Compound & Space group & Case & Functional & Remark & Result & measured \\
\hline
Au$_{2}$CdF$_{8}$ & No. 12 & - & r2SCAN+rVV10 & doubtful & hole effective mass (harmonic mean over directions) 3.025 m_0 & - \\
tungsten diarsenide & No. 187 & - & Hartree-Fock & - & atomic volume 20 Å³/atom & - \\
zinc metasilicate & No. 167 & - & PBEsol+D3(BJ) & - & calculated minimum vertical band gap 2.823 eV & - \\
ZnY$_{2}$GeO$_{6}$ & No. 148 & - & DFT-HSE06 & - & calculated minimum vertical band gap 5.690 eV; hole effective mass (harmonic mean over directions) 1.666 m_0 & - \\
HgYO$_{6}$I & No. 149 & - & DFT-r2SCAN & - & calculated density 6.891 g cm⁻³; avg. NN distance r$_{NN}$ 1.984 Å; a 5.488 Å; c-axis lattice parameter 4.733 Å; mean distance d$_{avg}$ of the 6 nearest atoms from the Y site 2.309 Å & - \\
TaSi$_{2}$C$_{3}$ & No. 186 & - & DFT-PBEsol & - & C$_{33}$ 463.7 GPa; C$_{44}$ 62.17 GPa; ν$_{VRH}$ 0.284; longitudinal wave velocity of the polycrystalline aggregate 7.387 km/s; isotropic aggregate V$_{S}$ 4.059 km/s; θ$_{D}$^el 596.0 K & - \\
Al3NP2 & P63mc & at 5 GPa & DFT-HSE06 & - & atomic volume 16 Å³/atom & - \\
cadmium stannate & No. 55 & +2.4% (100) biaxial strain, out-of-plane dimension fixed & MACE-MPA-0 (machine-learned potential) & - & energy relative to the unstrained structure 13.15 meV per atom; avg. in-plane stress (+ = tension) 6.270 GPa & - \\
Sn$_{2}$CdMgP$_{4}$ & No. 82 & - & HISS & - & atomic volume 25 Å³/atom & - \\
ZrTe$_{2}$S$_{6}$ & No. 12 & (001) biaxial strain, ε = -2% & r2SCAN+D3(BJ) & - & calculated minimum vertical band gap 1.087 eV & - \\
Pt4Rh6LiAu & I4/mmm & - & DFT-PBEsol & - & C$_{33}$ 313.1 GPa; C$_{44}$ 138.4 GPa; ν$_{VRH}$ 0.300; longitudinal wave velocity of the polycrystalline aggregate 4.939 km/s; isotropic aggregate V$_{S}$ 2.640 km/s; θ$_{D}$^el 362.8 K & - \\
CaLuS2 & P4/mmm & on the lattice of CaLaS2 & DFT-r2SCAN & - & electronic density of states near the Fermi level (within about 0.2 eV) 0.327 states/eV per atom; average Fermi velocity 7.110 10⁵ m/s & - \\
hexagonal Ga2S3 & P61 & +1% biaxial strain in the (0001) plane & DFT-r2SCAN & - & lowest Γ-point phonon frequency excluding acoustic modes (imaginary reported as negative) 45.17 cm^-1; relative permittivity ε$_{r}$ (electronic contribution, averaged over directions) 5.397; n$_{avg}$ (long-wavelength limit, mean over directions) 2.323; refractive index difference n$_{e}$ − n$_{o}$ 0.026 & unstrained Ga2S3 (β, monoclinic, Cc): size of the birefringence = 0.0239 (single crystal); unstrained Ga2S3 (γ, F-43m): electronic permittivity = 5.8 (298 K, infrared reflectivity) \\
AgPd$_{5}$Te & No. 123 & - & DFT-r2SCAN & doubtful: two programs disagree under PBEsol & electronic density of states near the Fermi level (within about 0.2 eV) 0.435 states/eV per atom & - \\
Sc$_{3}$LuS$_{4}$F$_{4}$ & No. 107 & - & DFT-r2SCAN & - & atomic volume 14 Å³/atom & - \\
Pt$_{3}$ZrS$_{8}$ & No. 164 & - & r2SCAN+D3(BJ) & - & lowest Γ-point phonon frequency excluding acoustic modes (imaginary reported as negative) -109.0 cm^-1 & - \\
Rh$_{7}$Ti & No. 225 & (001) biaxial strain, ε = +3% & DFT-r2SCAN & - & lowest Γ-point phonon frequency excluding acoustic modes (imaginary reported as negative) 95.03 cm^-1 & - \\
InSbO$_{3}$ & No. 160 & pressurized to 4.5 GPa & DD-PBE0 & - & calculated minimum vertical band gap 5.556 eV & - \\
Ta4CoCuAl4 & Amm2 & - & r2SCAN+rVV10 & - & electronic density of states near the Fermi level (within about 0.2 eV) 0.460 states/eV per atom; near-E$_{F}$ spin polarization 12.08 %; largest on-site spin moment 1.454 μB & - \\
Ga2Al4Sb3As3 & Pmm2 & - & DFT-PBEsol & - & hole effective mass (harmonic mean over directions) 0.146 m_0; modulus of rigidity (Hill average) 33.83 GPa; E$_{VRH}$ 85.58 GPa; ν$_{VRH}$ 0.265; empirical-model Hv 5.108 GPa & - \\
AlSc$_{2}$N$_{3}$ & No. 164 & (0001) biaxial strain, ε = -1% & SCAN & - & energy relative to the unstrained structure 3.954 meV per atom; avg. in-plane stress (+ = tension) -5.963 GPa & - \\
ZnMgAg$_{2}$As$_{2}$ & No. 115 & - & DFT-PBEsol & without LO-TO splitting & highest optical phonon frequency at Γ 237 cm^-1 & - \\
Tl$_{3}$La$_{3}$S$_{3}$TeSe$_{2}$ & No. 8 & - & DFT-PBEsol & - & E$_{f}$ -1.4 eV per atom & - \\
CuInSSe & I212121 & - & DFT-HSE06 & - & calculated minimum vertical band gap 1.065 eV & CuInSSe (alloy, I-42d): band gap = 1.2 eV \\